First-principles data

According to AFQMC, Ba3BeN2S (P4/mmm) has a cohesive energy of 4.257 eV/atom.
At the optB88-vdW level, Ta3CN2 (Amm2) shows a calculated band gap of 0.00 eV.
According to r2SCAN meta-GGA, Ga3AlP3As (Amm2) has a calculated band gap of 1.68 eV.
At the r2SCAN meta-GGA level, cesium silver telluride (Cs3AgTe) (P63/m) (uniaxial strain ε = -0.5% along [0001]) shows a lattice constant a of 10.06 Å, a lattice constant c of 5.590 Å, a density of 4.295 g/cm³, a mean distance to the nearest neighbour of 3.443 Å, a shortest distance from Cs to its first shell of neighbours of 3.506 Å and a longest distance from Cs to its first shell of neighbours of 3.938 Å.
According to DFT (PBEsol), Ta3MoSiP3 (Amm2) has a resistivity at 300 K of 26.3 μΩ cm.
According to HSE06 hybrid DFT, calcium strontium sulfide (CaSr3S4) (P4/mmm) (biaxial ε∥ = +1.5%, (100) plane) has a calculated smallest direct gap of 3.426 eV.
At the HSE06 hybrid DFT level, NaK3S2 (P-4m2) shows a formation energy of -1.10 eV per atom.
According to r2SCAN meta-GGA, titanium indium silicide (TiInSi) (Cmcm) has a volume of 17.4 Å³ per atom.
At the DFT-LDA level, bismuth oxyselenide (I4/mmm) shows a calculated band gap of 0.33 eV.
According to EAM (force field), intermetallic CoMo3 (Immm) (uniaxial strain ε = +0.5% along [001]) has a volume of 15.0 Å³ per atom.
According to vdW-DF3-opt2, Cd2Al2Se3Te2 (P-3m1) has a volume of 27.4 Å³ per atom.
When unstrained RuAl2 (Fddd) is measured, the band gap is 0.3 eV (polycrystal, 95% dense, Arrhenius fit of resistivity above 500 K). According to r2SCAN meta-GGA, intermetallic RuAl2 (I4/mmm) (uniaxial strain ε = -0.75% along [110]) has a calculated band gap of 0.00 eV.